First-principles data

At the HISS level, BeHgS2 in #31 shows a calculated minimum direct energy gap of 2.542 eV.
At the HSE06+D3 level, a sheet of Hf3S3Se2Te in #8 (2-layer) shows a calculated minimum direct energy gap of 0.834 eV.
According to GW (G₀W₀@r2SCAN), the (10-10) surface of SrTe in P63/mmc (8.0 Å film) has a calculated minimum direct energy gap of 4.060 eV. In the lab, bulk SrTe (Fm-3m) shows a smallest direct gap of 3.6 eV (optical spectroscopy).
According to r2SCAN-L, Cd2Hg2ZnS5 in #119 has a calculated minimum direct energy gap of 0.722 eV.
At the HSE06 hybrid DFT level, a HgZn3Se4(11-20) slab in #156 (6.1-Å-thick slab) shows a calculated minimum direct energy gap of 2.662 eV.
According to r2SCAN+D3(BJ), a sheet of zirconium diselenide in #186 (2-layer) has a calculated minimum direct energy gap of 1.384 eV. When bulk ZrSe2 (P-3m1) is measured, the smallest direct gap is 1.61 eV.
According to HSE06 hybrid DFT, a SrAu2SiSe4(0 1 0) slab in #23 (15.4-Å-thick slab) has a calculated minimum direct energy gap of 2.129 eV.
According to HISS, an yttrium fluoroselenide(11-20) slab in #194 (3.9-Å-thick slab) has a calculated minimum direct energy gap of 2.833 eV.
At the HSE06 hybrid DFT level, a NaPbIrH6(1 1 0) slab in #216 (5.2-Å-thick slab) shows a calculated minimum direct energy gap of 2.950 eV.
At the DFT (PBEsol) level, an antifluorite lithium oxide(1 1 0) slab (11.3-Å-thick slab) shows a calculated minimum direct energy gap of 3.531 eV.
At the r2SCAN meta-GGA level, InAlTe3 in #14 shows a calculated minimum direct energy gap of 1.100 eV.
According to rev-vdW-DF2, a sheet of PtS2 in R-3m (2 layers) has a calculated minimum direct energy gap of 1.449 eV.
According to r2SCAN+rVV10, Mg2BrI3 in #6 has a calculated minimum direct energy gap of 4.192 eV.
According to HSE06 hybrid DFT, an Ag4SiSe4(0 1 0) slab in #8 (17.6-Å-thick slab) has a calculated minimum direct energy gap of 1.083 eV.
At the r2SCAN+D3(BJ) level, a Sc3AuO6(1 0 0) slab in #2 (9.6-Å-thick slab) shows a calculated minimum direct energy gap of 2.506 eV.
According to HSE06 hybrid DFT, a Sn4GeTe5(1 1 0) slab in #79 (13.9-Å-thick slab) has a calculated minimum direct energy gap of 1.219 eV.
According to r2SCAN meta-GGA, the (10-10) surface of KRhSe2 in P-3m1 (6.6 Å film) has a calculated minimum direct energy gap of 0.451 eV.
At the DFT-LDA level, a lanthanum scandate(0 0 1) slab in #11 (12.8-Å-thick slab) shows a calculated minimum direct energy gap of 3.413 eV. Measurements on bulk LaScO3 (Pnma) find a band gap of 6.0 eV (onset of optical conductivity).
According to HSE06 hybrid DFT, a MgPb2S3(11-20) slab in #164 (12.0-Å-thick slab) (remark: doubtful: the cells may differ in a second way, such as a distortion that only some of them made, so their differences needn't come from the stated change) has a calculated minimum direct energy gap of 2.341 eV.
According to HSE06 hybrid DFT, the (0 0 1) surface plane of lisiguangite (CuPtBiS3) (12.5-Å-thick slab) has a calculated minimum direct energy gap of 1.601 eV.
At the r2SCAN meta-GGA level, a CaAg2SiSe4(1 0 0) slab in #23 (10.6-Å-thick slab) (remark: doubtful: the cells may differ in a second way, such as a distortion that only some of them made, so their differences needn't come from the stated change) shows a calculated minimum direct energy gap of 0.976 eV.
According to HSE06 hybrid DFT, a CsAuTe2Se(1 0 0) slab in #15 (9.7-Å-thick slab) has a calculated minimum direct energy gap of 1.022 eV.
At the HISS level, a CsHO(1 1 0) slab in #62 (9.2-Å-thick slab) shows a calculated minimum direct energy gap of 4.798 eV.
At the HSE12s level, a sheet of Mo2Se3Te in #10 (3-layer) shows a calculated minimum direct energy gap of 1.533 eV. In the lab, Mo2Se3Te (alloy, P63/mmc) shows an optical gap of 1.42 eV (1 layer, photoluminescence peak).
According to HSE06 hybrid DFT, an aluminum vanadate(0 0 1) slab in #12 (18.1-Å-thick slab) has a calculated minimum direct energy gap of 3.629 eV.
At the MS0 level, the (010) surface of Mg2CdS2Se in Cmc21 (10.7 Å film) shows a calculated minimum direct energy gap of 3.056 eV.
At the HISS level, β-TeI in C2/m shows a calculated minimum direct energy gap of 1.871 eV and a directionally averaged hole effective mass (harmonic mean) of 1.056 m0. In experiments on TeI (α, P-1), the optical gap is 1.0 eV (powder, diffuse reflectance).
At the HISS level, Rb5Au3O2 in Pbam shows a calculated minimum direct energy gap of 2.354 eV.
At the HSE06 hybrid DFT level, a Mg2AgAlS4(1 0 0) slab in #121 (5.7-Å-thick slab) shows a calculated minimum direct energy gap of 2.654 eV.
At the HSE06 hybrid DFT level, YInSe3 in #161 shows a calculated minimum direct energy gap of 1.938 eV.
At the N12-SX level, the (11-20) surface of BaBi2O6 in P-31m (8.4 Å film) shows a calculated minimum direct energy gap of 2.719 eV. In experiments on bulk BaBi2O6 (PbSb2O6 type, P-31m), the band gap is 1.93 eV.
According to HSE06 hybrid DFT, a potassium tantalate(11-20) slab in #148 (5.4-Å-thick slab) has a calculated minimum direct energy gap of 5.820 eV. Experiment gives bulk KTaO3 (Pm-3m) a smallest direct gap of 4.35 eV (single crystal, spectroscopic ellipsometry).